Cd1 Hg2 Pb1 Se4 in P3m1 (1 + 1 superlattice) was studied in SevenNet-l3i5 (machine-learned potential), where its heat of formation equals -0.36 eV/atom. Within PBE, Al1 Cu2 In1 O4 in P3m1 (1 + 1 superlattice) is found to have a cell volume per atom of 12.1 Å3/atom. An atomically thin sheet of Nb1 S1 Se1 was studied in PBE+D3(BJ), where its heat of formation equals -0.91 eV/atom. Br6 Cs1 Rb1 Sn2 in P4/mmm (2 + 2 superlattice) was studied in PBE+D3(BJ), where its cell volume per atom equals 39.2 Å3/atom. Within PBE+D3(BJ), an atomically thin sheet of S2 Zr1 is found to have a length of lattice vector a of 3.647 angstrom, a mean nearest-neighbour distance of 2.562 angstrom and a z_max − z_min of the atomic positions of 2.920 angstrom. Ge2 Si2 V1 W1 in Cmmm was studied in PBE, where its DOS within ~0.4 eV of E_F equals 0.345 states/eV per atom. Ba1 Ca1 Cl1 N1 in R3m was studied in PBE+D3(BJ) (remark: doubtful), where its hole effective mass m_h* harmonically averaged over directions equals 4.463 m₀. An atomically thin sheet of Cd1 Cl2 was studied in PBE+D3(BJ), where its heat of formation equals -1.17 eV/atom. Nb1 O3 Rb1 in P4mm was studied in PBE, where its heat of formation equals -2.50 eV/atom. Within r2SCAN, Ag2 Al1 In1 Te4 in P2221 (2 + 2 superlattice) is found to have a calculated density of 5.561 g/cm^3, a mean nearest-neighbour distance of 2.721 angstrom, a length of lattice vector a of 6.454 angstrom, a unit-cell edge length b of 12.48 angstrom, a c of 6.438 angstrom and an average nearest-neighbor distance around Al (CN = 4) of 2.642 angstrom. Al in Fm-3m was studied in WC, where its cell volume per atom equals 16.1 Å3/atom. In the lab, Al (Fm-3m) shows a volume of 16.41 Å³/atom (diffraction). Ag1 Pt1 in P4/mmm (1 + 1 superlattice) was studied in LDA, where its calculated band gap E_g equals 0.00 eV. Within PW91, Ag3 Li1 in P63/mmc is found to have a DOS within ~0.4 eV of E_F of 0.290 states/eV per atom. Within rVV10, an atomically thin sheet of Nb1 S2 (two layers, turned 180°, S over Nb) is found to have a DOS within ~0.2 eV of E_F of 0.650 states/eV per atom and a bilayer binding energy of 0.434 J m⁻². YHfC4 in Pmmm was studied in SevenNet-0 (machine-learned potential), where its cell volume per atom equals 10.3 Å3/atom. Within PBEsol, S2 Se1 Te1 Zn4 in Cm (1 + 1 superlattice) is found to have a hole effective mass m_h* harmonically averaged over directions of 0.299 m₀.